DFT (PBE) run on VNb2TaO8 in P2/m, -1.5% biaxial strain in the (100) plane (remark: doubtful) finished: unit-cell edge length a = 4.920 Å, b lattice parameter = 2.952 Å, distance from niobium to the closest atom in its first coordination shell = 1.902 Å, longest Nb–X distance (X = first-shell neighbor) = 2.195 Å, lattice strain perpendicular to the (100) planes = 1.725 %
DFT (r2SCAN) run on Sc2In2GaN5 in Cm finished: unit-cell edge length a = 10.50 Å, b lattice parameter = 3.200 Å, c = 7.826 Å, density = 6.624 g/cm^3, average nearest-neighbor distance ⟨dNN⟩ = 2.209 Å, ∠(a, c) of the conventional cell = 118.9 degrees
DFT (PBE) run on CoPtCu6 in P-6m2, (0001)-plane biaxial strain: +1.5% finished: unit-cell edge length a = 5.291 Å, c = 4.189 Å, density = 10.38 g/cm^3, average nearest-neighbor distance ⟨dNN⟩ = 2.586 Å, distance from platinum to the closest atom in its first coordination shell = 2.615 Å, longest Pt–X distance (X = first-shell neighbor) = 2.646 Å
DFT (r2SCAN) run on Ge3Si3N8 in Pm, (001)-plane biaxial strain: +0.75% finished: unit-cell edge length a = 7.868 Å, b lattice parameter = 3.016 Å, c = 7.822 Å, density = 4.288 g/cm^3, average nearest-neighbor distance ⟨dNN⟩ = 1.770 Å, distance from silicon to the closest atom in its first coordination shell = 1.729 Å
DFT (PBE) run on K3GaSe3 in P21/c finished: unit-cell edge length a = 8.193 Å, b lattice parameter = 13.37 Å, c = 10.56 Å, density = 3.079 g/cm^3, average nearest-neighbor distance ⟨dNN⟩ = 2.814 Å, ∠(a, c) of the conventional cell = 127.8 degrees
DFT (PBEsol) run on O3-NaScO2, (0001)-plane biaxial strain: +1.5% finished: unit-cell edge length a = 3.198 Å, c = 16.11 Å, density = 3.489 g/cm^3, average nearest-neighbor distance ⟨dNN⟩ = 2.217 Å, distance from oxygen to the closest atom in its first coordination shell = 2.142 Å, longest O–X distance (X = first-shell neighbor) = 2.142 Å; vs experimental value: unstrained NaScO2 (R-3m): a = 3.166, c = 16.27 Å (diffraction)
DFT (r2SCAN) run on TiTaWSi6 in P2, uniaxial strain ∥ [001]: -3% finished: unit-cell edge length a = 4.690 Å, b lattice parameter = 6.527 Å, c = 4.574 Å, density = 7.881 g/cm^3, average nearest-neighbor distance ⟨dNN⟩ = 2.528 Å, distance from tungsten to the closest atom in its first coordination shell = 2.562 Å
PBE+U run on CsNiSO4 in Pnma finished: unit-cell edge length a = 9.002 Å, b lattice parameter = 5.246 Å, c = 11.36 Å
PBE+D3(BJ) run on WMoSe4 in P21/m finished: unit-cell edge length a = 5.910 Å, b lattice parameter = 3.276 Å, c = 12.57 Å, density = 8.159 g/cm^3, average nearest-neighbor distance ⟨dNN⟩ = 2.540 Å, ∠(a, c) of the conventional cell = 94.85 degrees
rev-vdW-DF2 run on Sn2AsI in Pmc21, -0.8% uniaxial strain along [001] finished: unit-cell edge length a = 4.228 Å, b lattice parameter = 4.960 Å, c = 12.03 Å, density = 5.783 g/cm^3, average nearest-neighbor distance ⟨dNN⟩ = 2.822 Å, distance from arsenic to the closest atom in its first coordination shell = 2.648 Å
DFT (PBE) run on Er2Mn7P4 in Pmn21 finished: unit-cell edge length a = 3.638 Å, b lattice parameter = 9.404 Å, c = 10.49 Å
DFT (r2SCAN) run on α-Mg3Bi2 in P-3m1 finished: unit-cell edge length a = 4.665 Å, c = 7.406 Å, density = 5.841 g/cm^3, average nearest-neighbor distance ⟨dNN⟩ = 2.957 Å; vs experimental value: a = 4.64, c = 7.4 Å, density = 5.945 g/cm³ (298 K)